Within r2SCAN+rVV10, K2Ti2O5 (space group C2/m) is found to have a calculated electronic band gap of 3.79 eV.

Within HSE06, Li<sub>24</sub>Nb<sub>7</sub>PO<sub>32</sub> (space group R3m) is found to have a calculated electronic band gap of 5.42 eV.

ZnNiC<sub>8</sub>O<sub>8</sub>N<sub>12</sub>H<sub>20</sub>Cl<sub>4</sub> (space group P-1) (non-spin-polarized) was studied in HSE06+D3, where its calculated electronic band gap equals 3.73 eV.

Within HSE06, MgSb2O6 (space group P-31m) is found to have a calculated electronic band gap of 4.23 eV. When MgSb2O6 (P42/mnm) is measured, the optical gap is 4.05 eV (the middle of three measurements from 3.86 to 4.3 eV, at an unstated temperature).

double perovskite Ba2MnMoO6 (space group Fm-3m) was studied in HSE06, where its calculated electronic band gap equals 2.48 eV.

Mg<sub>32</sub>GeC<sub>15</sub> (space group Im-3m) was studied in r2SCANh, where its calculated electronic band gap equals 1.26 eV.

Within GW (G0W0@r2SCAN), Ca<sub>3</sub>Si<sub>2</sub>P<sub>4</sub> (space group P2<sub>1</sub>/c) (start: r²SCAN) is found to have a calculated electronic band gap of 1.87 eV.

Cu2In2SeS3 (space group C2) was studied in r2SCAN, where its calculated electronic band gap equals 0.28 eV. As measured, CuInSe0.5S1.5 (alloy, I-42d) has a band gap of 1.33 eV (film, 295 K, optical transmission).

anti-bixbyite Zn<sub>3</sub>N<sub>2</sub> was studied in HSE06, where its calculated electronic band gap equals 0.92 eV. In experiments on Zn3N2 (Ia-3), the optical gap is 1.25 eV (film, optical transmission).

Within an optimally tuned hybrid with spin-orbit coupling, SnTa<sub>2</sub>O<sub>6</sub> (space group Pnma) is found to have a calculated electronic band gap of 3.89 eV.

Within r2SCAN+rVV10, Li<sub>2</sub>Ba<sub>5</sub>Sr<sub>4</sub> (space group Pbam) is found to have a calculated electronic band gap of 0.00 eV.

Sr<sub>11</sub>CaLu<sub>24</sub>O<sub>48</sub> (space group Imm2) was studied in HSE06, where its calculated electronic band gap equals 4.71 eV.

Within G0W0 with spin-orbit coupling, orthorhombic MgGeN<sub>2</sub> is found to have a calculated electronic band gap of 4.60 eV. Experiment gives MgGeN2 (Pna21) a band gap of 4.28 eV (film, optical transmittance).

Within HSE06, MnO2 (space group I4/m) is found to have a calculated electronic band gap of 3.06 eV. Experimentally, it has a band gap of 1.3 eV (α).

Within HSE06, Ca<sub>17</sub>PbGa<sub>18</sub>Se<sub>18</sub>S<sub>27</sub> (space group P3m1) is found to have a calculated electronic band gap of 1.44 eV.

Within r2SCAN, Zr<sub>31</sub>SiN<sub>32</sub> (space group Pm-3m) is found to have a calculated electronic band gap of 0.00 eV.

MgBe<sub>7</sub>Sn<sub>8</sub>As<sub>16</sub> (space group I-4) was studied in r2SCANh, where its calculated electronic band gap equals 1.46 eV.

ordered ZnHf<sub>0.125</sub>Ti<sub>0.875</sub>F<sub>6</sub> (space group R-3) was studied in r2SCAN0, where its calculated electronic band gap equals 7.75 eV.

La<sub>2</sub>Mg<sub>2</sub>GeO<sub>7</sub> (space group P-42<sub>1</sub>m) was studied in HSE06, where its calculated electronic band gap equals 5.35 eV.

Within r2SCANh, La<sub>24</sub>In<sub>7</sub>BO<sub>48</sub> (space group Cm) is found to have a calculated electronic band gap of 3.81 eV.

Zn<sub>7</sub>BeTi<sub>8</sub>N<sub>16</sub> (space group P1) (start: r²SCAN) was studied in GW (G0W0@r2SCAN), where its calculated electronic band gap equals 3.54 eV.

Within HSE06, CdAl<sub>2</sub>Se<sub>4</sub> (space group Fd-3m) is found to have a calculated electronic band gap of 2.39 eV. Measurements on CdAl2Se4 (I-4) find a band gap of 3.07 eV (single crystal, 85 K, transmittance and reflectance).

zinc-blende InP was studied in HSEsol, where its calculated electronic band gap equals 1.41 eV. Experimentally, it has a band gap of 1.42 eV (zincblende).

Within DD-r2SCANH with spin-orbit coupling, HfTeO<sub>5</sub> (space group C2/c) is found to have a calculated electronic band gap of 5.02 eV.

Within PBEsol, N-melilite (Y<sub>2</sub>Si<sub>3</sub>O<sub>3</sub>N<sub>4</sub>) is found to have a calculated electronic band gap of 2.74 eV.

Ba3V2O7 (space group I4/mmm) was studied in r2SCAN+U, where its calculated electronic band gap equals 0.72 eV.

α-MoCl5 (space group C2/m) was studied in r2SCAN+U+rVV10, where its calculated electronic band gap equals 0.81 eV.

Within r2SCAN, FeNi12Ge3 (space group P4/mmm) is found to have a calculated electronic band gap of 0.00 eV.

Ag<sub>2</sub>Zn<sub>2</sub>TeO<sub>6</sub> (space group C2/m) was studied in G0W0 with spin-orbit coupling, where its calculated electronic band gap equals 2.52 eV.

Sn8Cd3Be4AgP16 (space group I-4, tetragonal) was studied in r2SCAN, where its calculated electronic band gap equals 0.00 eV.

In<sub>3</sub>BiSe (space group P2<sub>1</sub>/m) was studied in r2SCAN+rVV10, where its calculated electronic band gap equals 0.00 eV.

Within HSE06+D3, ottemannite Sn2S3 (space group Pnma) is found to have a calculated electronic band gap of 1.06 eV. Experiment gives Sn2S3 (Pnma) a band gap of 1.15 eV (powder, optical measurement).